GLLB-SC predicts that BeBrCl (space group Ima2) has a calculated band gap of 9.41 eV.

HSE06 gives lonsdaleite (C) a calculated band gap of 4.64 eV. Experimentally, C (diamond, Fd-3m) has a band gap of 5.47 eV.

MACE-MPA-0 (machine-learned potential) gives W2MoO9 (space group Cmmm) (+3% biaxial strain in the (100) plane) a volume of 16.4 Å³ per atom.

GFN1-xTB (tight binding) predicts that SnGe7 (space group P3m1) (-1.5% biaxial strain in the (0001) plane) has a volume of 24.8 Å³ per atom.

PBE+D3(BJ) predicts that W3VS8 (space group Imm2) (+1% uniaxial strain along [100]) has a volume of 17.2 Å³ per atom.

LDA gives TaW2Mo (space group C2/m) (C2/m order with 67% unlike pairs) (remark: doubtful) a density of states within about 0.4 eV of the Fermi level of 0.450 states/eV per atom.

PBE+U predicts that Cs2In2Cr2O7 (space group P-31m) has a formation energy of -1.97 eV per atom.

AM05 predicts that 2H-GaAs (+1.2% uniaxial strain along [0001]) has a calculated band gap of 0.23 eV. Experimentally, unstrained GaAs (F-43m) has a band gap of 1.42 eV (300 K, bulk).

r²SCAN predicts that defect chalcopyrite CdGa2S4 (space group I-4) has a calculated band gap of 2.52 eV. In the lab, it shows a band gap of 3.44 eV (single crystal, photoelectric measurements).

GGA-PBE gives PtNiSn2 (space group P-3m1) a bulk modulus of 117 GPa.

WC gives TiMoCo4 (space group R-3m) a density of states within about 0.4 eV of the Fermi level of 1.582 states/eV per atom, a spin polarisation near the Fermi level of -18.50 % and a largest spin moment on one atom of 0.689 μB.

SevenNet-0 (machine-learned potential) gives Sr2PbZrO6 (space group Fm-3m) (at 7.5 GPa) (remark: without LO-TO splitting) a highest zone-center phonon frequency of 866 cm⁻¹.

PET-OMat-S (machine-learned potential) gives Hf2SiN4 (space group Cc) a shear modulus (Hill average) of 77.05 GPa, a Young's modulus (Hill average) of 198.8 GPa, a Poisson's ratio (Hill average) of 0.290, a longitudinal speed of sound in a polycrystal of 5.431 km/s, a transverse speed of sound in a polycrystal of 2.952 km/s and an elastic Debye temperature of 430.3 K.

PET-MAD-S 1.6 (machine-learned potential) predicts that hcp Pt (space group P63/mmc) has a volume of 15.5 Å³ per atom. Experimentally, Pt (Fm-3m) has a volume of 15.08 Å³/atom (diffraction).

GGA-PBEsol predicts that Pd3Ni3GeSi2 (space group P-6) (-2% biaxial strain in the (0001) plane) (remark: doubtful) has an energy relative to the unstrained cell of 4.969 meV/atom.

AM05 gives Mg4NAsCl2 (space group I-4m2) a mean electron effective mass of 0.19 electron masses.